Calculated properties

Q: What does GGA-PBEsol give for orthorhombic Mo3Co3Pt2 (Pmm2)?
A: The volume is 13.7 Å³ per atom.

Task: estimate the GAM result for L12 Mn3Ge (Pm-3m).
Answer: volume 14.9 Å³ per atom

Q: What does GGA-PBEsol give for AuSnAs (C2)?
A: The volume is 24.2 Å³ per atom.

Q: What does r²SCAN give for rhombohedral USn (R-3m) (+2.4% uniaxial strain along [0001])?
A: The volume is 24.2 Å³ per atom.

Q: What does r²SCAN give for tetragonal calcium squarate (I4_1/amd) (+0.8% uniaxial strain along [100])?
A: The volume is 13.7 Å³ per atom.

Task: estimate the PET-MAD-S 1.6 (machine-learned potential) result for trigonal PbHgSe2 (P3m1).
Answer: volume 30.2 Å³ per atom

Q: What does HISS+SOC give for trigonal CrMo3C2N2 (P3m1)?
A: The volume is 9.3 Å³ per atom.

Task: estimate the GGA-PBEsol result for orthorhombic ordered AlP0.4As0.6 (Imm2).
Answer: volume 21.9 Å³ per atom

Q: What does SevenNet-l3i5 (machine-learned potential) give for tetragonal Fe6CoPt2Ni (P4mm) (at 5 GPa)?
A: The volume is 12.1 Å³ per atom.

As measured, unstrained Ti6O (P-31m) has a volume of 15.43 Å³/atom (diffraction).
Q: What does CHGNet 0.3.0 (machine-learned potential) give for trigonal Ti6O (P-31m) (+2% uniaxial strain along [0001])?
A: The volume is 15.6 Å³ per atom.

Q: What does PET-MAD-S 1.6 (machine-learned potential) give for orthorhombic Sn2GePb5 (Amm2)?
A: The volume is 37.5 Å³ per atom.

Task: estimate the LAK result for tetragonal Ir3Al (I4/mcm) (at 10 GPa).
Answer: volume 13.9 Å³ per atom

Q: What does GGA-PBEsol give for orthorhombic ordered Sn0.5Ge0.5O2 (Cmmm) (+1.2% biaxial strain in the (100) plane)?
A: The volume is 11.0 Å³ per atom.

Task: estimate the GGA-PBEsol result for AgInSn (C2/m) (+1% uniaxial strain along [001]).
Answer: volume 24.1 Å³ per atom

Task: estimate the HSE result for BiTlSeTe (P-6m2).
Answer: volume 32.6 Å³ per atom

Task: estimate the HSE result for tetragonal FeCo2Ir2ZnGa2 (P4mm).
Answer: volume 13.0 Å³ per atom

Q: What does r2SCAN+D3(BJ) give for pyrite-type MgSe2?
A: The volume is 22.0 Å³ per atom.

Task: estimate the HSE06+D3(BJ) result for Ag2ZrCl6 (R-3).
Answer: volume 23.8 Å³ per atom

Q: What does HSE03 give for tetragonal Ca4Cu8GaGeAs6 (I-42m)?
A: The volume is 17.8 Å³ per atom.

Task: estimate the LDA result for trigonal Pt2ZnGa2 (P-3m1).
Answer: volume 15.7 Å³ per atom

Task: estimate the r2SCAN+rVV10 result for tetragonal FePt2Ag (P4/mmm).
Answer: volume 15.0 Å³ per atom

Task: estimate the HSE06+D3 result for monoclinic C6H14Te5 (C2) (at 3 GPa).
Answer: volume 12.3 Å³ per atom

Q: What does MACE-MPA-0 (machine-learned potential) give for hexagonal VPb2 (P6_222) (remark: not the ground state; doubtful: it relaxed to a cell whose proportions differ from the given one's by over 8%)?
A: The volume is 24.7 Å³ per atom.

Task: estimate the mBEEF result for monoclinic IrPTe (P2_1/c).
Answer: volume 18.6 Å³ per atom

When Pt5Ga3 (Cmmm) is measured, the volume is 14.74 Å³/atom (diffraction).
Task: estimate the HSE result for Pt5Ga3 (Pbam).
Answer: volume 14.8 Å³ per atom

Task: estimate the SevenNet-l3i5 (machine-learned potential) result for cubic MoMnIrGe (F-43m) (-1% uniaxial strain along [001]).
Answer: volume 14.1 Å³ per atom

Task: estimate the PET-OMat-S (machine-learned potential) result for Co3Zn2Sn (P-3m1).
Answer: volume 13.0 Å³ per atom

Experiment gives unstrained CoFe (Pm-3m) a volume of 11.66 Å³/atom (diffraction).
Q: What does PET-OMat-S (machine-learned potential) give for alpha′-CoFe (+3% biaxial strain in the (110) plane)?
A: The volume is 11.9 Å³ per atom.

Task: estimate the BLYP result for tetragonal K2Ba2SbBi (P4mm).
Answer: volume 54.5 Å³ per atom

Q: What does GGA-PBEsol give for orthorhombic CuAsN2 (Fdd2) (I-4 order)?
A: The volume is 11.1 Å³ per atom.

Task: estimate the r2SCAN-L result for cubic ScAg4Sn (F-43m).
Answer: volume 20.0 Å³ per atom

Q: What does GGA-PBEsol give for In2B2N3As (Imm2)?
A: The volume is 13.1 Å³ per atom.